{"compound": "CdMg3SeTeS2", "space_group": "Pmm2, no. 25", "method": "PBEsol", "remark": "doubtful", "hole eff. mass (directional harmonic avg.) [m_0]": 0.667}
{"compound": "gallium antimonide (GaSb)", "system": "substitutional Mg on the Ga site (Mg_Ga), 1 of 16 replaced", "method": "PET-MAD-S 1.6+D3(BJ) (machine-learned potential)", "substitution energy [eV]": 0.11}
{"compound": "Co3Ni3P4", "space_group": "Pmm2, no. 25", "system": "neutral P-on-Co antisite defect (P_Co) (site 2 of 2), supercell of 30 atoms", "method": "PBE", "mean outward relaxation of the nearest neighbours around the defect [angstrom]": -0.013, "max. displacement of host atoms [angstrom]": 0.303}
{"compound": "Ga3As2Sb (100) surface", "space_group": "I-4m2, no. 119", "system": "slab thickness = 4.1 Å", "method": "r2SCAN+D3(BJ)", "remark": "doubtful: it includes the strain energy of another functional's geometry", "surface formation energy [J m-2]": 0.63}
{"compound": "Sn2SiGe7", "space_group": "Cm", "method": "LDA", "near-Fermi-level density of states (DOS, window half-width ≈ 0.4 eV) [states/eV per atom]": 0.051}
{"compound": "dititanium nitride (Ti2N)", "space_group": "I41/amd, no. 141", "system": "(001) face, slab thickness = 10.9 Å", "method": "LDA", "surface formation energy [J m-2]": 2.33}
{"compound": "Sn2Ge4Te3Se3", "space_group": "Cm, no. 8", "method": "r2SCAN", "remark": "doubtful: it includes the strain energy of another functional's geometry", "formation energy [eV/atom]": -0.15}
{"compound": "sulvanite-type copper vanadium selenide", "system": "substitutional P on the Se site (P_Se), 1 of 16 replaced", "method": "MACE-MPA-0 (machine-learned potential)", "substitution energy [eV]": 0.95}
{"compound": "PdNi", "space_group": "R-3m", "system": "(10-10) surface, 3.8 Å film", "method": "PW91", "workfunction [eV]": 4.77}
{"compound": "LaB6", "space_group": "Pm-3m", "system": "(111) surface, 4.8 Å film", "method": "PBEsol", "mean nearest-neighbour distance [angstrom]": 1.809, "slab thickness between the outermost nuclei [angstrom]": 3.084, "minimum interatomic distance [angstrom]": 1.620}
{"compound": "Ga2TeSe", "space_group": "P-6m2, no. 187", "system": "neutral vacant Se site (Vac_Se), 32-atom supercell, elemental reference states", "method": "PBE+D3(BJ)", "energy of formation [eV]": 3.08}
{"compound": "CrTaO4", "space_group": "Cmmm", "system": "(010) surface, 9.8 Å film", "method": "PBEsol", "mean nearest-neighbour distance [angstrom]": 1.937, "slab thickness between the outermost nuclei [angstrom]": 9.059, "minimum interatomic distance [angstrom]": 1.893}
{"compound": "In4PAsSb2", "space_group": "R3m, no. 160", "system": "neutral vacant As site (Vac_As), supercell of 32 atoms", "method": "PBEsol", "remark": "doubtful", "near-Fermi-level density of states (DOS, window half-width ≈ 0.4 eV) [states/eV per atom]": 0.179}
{"compound": "SbVTe2Se2", "system": "isolated sheet", "method": "PBEsol", "total magnetic moment per atom [μB/atom]": 0.18}
{"compound": "perovskite lanthanum indate", "experiment": "a = 5.722 Å (orthorhombic perovskite, a, setting, on the paper's own axes)", "method": "PBEsol", "a [angstrom]": 5.947, "lattice parameter b [angstrom]": 8.219, "c-axis lattice parameter [angstrom]": 5.701, "density [g cm⁻³]": 7.192, "mean nearest-neighbour distance [angstrom]": 2.206, "mean In–neighbor distance (6 nearest neighbors) [angstrom]": 2.173}
{"compound": "ZrTi2N3", "space_group": "P-3m1, no. 164", "system": "substitutional Fe on the Ti site (Fe_Ti), 1 of 8 replaced", "method": "PBE", "a [angstrom]": 3.102, "c-axis lattice parameter [angstrom]": 7.536, "avg. dopant–NN distance (6 neighbors) [angstrom]": 2.204, "change in average atomic volume [%]": 0.127}